{"formula": "monoclinic K₆CuAsO₂", "sg": "C2/m", "xc": "hybrid DFT (HSE06)", "calculated band gap [eV]": 1.5}
{"formula": "monoclinic Ga₂Al₂SeS₅", "sg": "P2/m", "xc": "G0W0 from r2SCAN", "calculated band gap by G0W0 [eV]": 2.98}
{"formula": "GaN: GaN with 1 F, 1 Mg and 2 H added, and 1 Ga and 1 N removed, in charge state +1, structure 65cd3a", "xc": "Our DFT code (PBEsol)", "energy from the start [eV]": -0.10}
{"formula": "NpO3F", "sg": "Immm", "xc": "DFT (r2SCAN)", "formation energy [eV/atom]": -2.7}
{"formula": "tetragonal TiNb₄Sn₂Si", "sg": "I4/mcm", "xc": "DFT-PBEsol", "net magnetic moment [μB/atom]": 0.0}
{"formula": "Y3Sc4Ni2", "sg": "P-62m", "xc": "DFT (r2SCAN)", "remark": "the magnetic order is undecided", "net magnetic moment [μB/atom]": 0.1}
{"formula": "Sr center in Al₃₀Ga₆N₃₆", "xc": "VASP (PBE+U)", "level above the valence edge [eV]": 1.422, "log10 of the hole capture coefficient [cm³/s]": -10.9, "DLTS peak temperature [K]": 772, "radiative electron capture coefficient [10⁻¹³ cm³/s]": 0.118}
{"formula": "cubic ThPb₃", "sg": "Pm3̄m", "experiment": "volume 28.61 Å³/atom (diffraction)", "xc": "DFT-PBE", "volume [Å³/atom]": 30}